Computed values

InBSb2 [P-4m2], +1% biaxial strain in the (001) plane
functional: DFT-PBE
min. optical phonon freq. at Γ (imag. as negative): 44.77 cm^-1

trigonal C2InV [P3m1], -2% uniaxial strain parallel to [0001]
functional: DFT-PBE
V/N: 14 Å³/atom

open-framework elemental silicon (Si24)
functional: Tersoff (force field)
Voigt–Reuss–Hill shear modulus: 36.32 GPa
E_Hill: 95.13 GPa
total energy per atom referenced to the hexagonal diamond (lonsdaleite) phase: 197.0 meV per atom
Hill-averaged Poisson ratio: 0.310
hardness (Vickers, empirical estimate): 5.484 GPa
longitudinal sound velocity v_l (polycrystalline): 7.880 km s⁻¹
observed: Si (Fd-3m): shear modulus 68.1 GPa (Voigt average of single-crystal constants), Young's modulus 162 GPa, longitudinal speed of sound 8.99 km/s (single crystal); Si (cubic, Fd-3m): Poisson's ratio 0.28; Si (diamond, Fd-3m): Knoop hardness 1150 kgf/mm² (300 K)

wurtzite indium monophosphide [P63mc]
functional: PET-OMat-S (machine-learned potential)
V/N: 26 Å³/atom
observed: InP (F-43m): volume 25.41 Å³/atom (diffraction)

tetragonal CaTiO3 [I4/mcm]
functional: DFT-r2SCAN
V/N: 11 Å³/atom
observed: volume 11.76 Å³/atom (298 K, diffraction)

trigonal O4SnZn3 [P3m1]
functional: LAK
remark: doubtful: it includes the strain energy of another functional's geometry
E_f: -1.5 eV/atom

AgCuCl2 [P3m1]
functional: GFN1-xTB (tight binding)
V/N: 24 Å³/atom

rhombohedral BaTiO3 [R3m]
functional: DFT-PBEsol
remark: without LO-TO splitting
highest optical phonon frequency at Γ: 518 cm^-1
observed: highest zone-centre phonon 522 cm⁻¹ (single crystal, Raman scattering)

rhombohedral ordered Cd0.75Zn0.25S0.75Se0.25 [R3m]
functional: PET-OMAD-S (machine-learned potential)
C44: 17.27 GPa
Hill-averaged Poisson ratio: 0.353
longitudinal sound velocity v_l (polycrystalline): 4.182 km s⁻¹
polycrystalline shear wave velocity: 1.993 km s⁻¹
Debye temperature (elastic): 231.3 K

rhombohedral ordered In0.5Al0.5P0.5As0.5 [R3m]
functional: DFT-PBEsol
lattice constant a: 4.073 Å
unit-cell edge length c: 20.08 Å
ρ_calc: 4.277 g/cm³
mean nearest-neighbour (NN) spacing: 2.470 Å
minimum first-shell coordination distance d_min of Al: 2.442 Å
longest center-to-vertex distance in the Al coordination polyhedron: 2.447 Å

In4As3Sb [Amm2]
functional: DFT-PBEsol
remark: doubtful
Debye temperature (elastic): 221.3 K

trigonal C4Hf5Si2Ta [P-3m1]
functional: PET-OMat-S (machine-learned potential)
E_f: -0.9 eV/atom

rhombohedral FeIr [R-3m], (0001) in-plane biaxial strain of +3%, no out-of-plane cell relaxation
functional: PET-OMat-S (machine-learned potential)
total energy per atom referenced to zero strain: 6.955 meV per atom
mean biaxial stress (tension positive): 5.574 GPa

alpha-lithium aluminium oxide [R-3m], P = 3 GPa
functional: GW (G0W0 from PBE)
calculated energy band gap: 9.2 eV

HfZr3O8 [Pmmm]
functional: DFT-PBE
lattice constant a: 3.606 Å
b: 5.100 Å
unit-cell edge length c: 7.213 Å
ρ_calc: 7.261 g/cm³
mean nearest-neighbour (NN) spacing: 2.207 Å

rhombohedral C3Ge2 [R3m]
functional: DFT-r2SCAN
mean density of states in a window of roughly ±0.2 eV centred on E_F: 0.146 states/eV per atom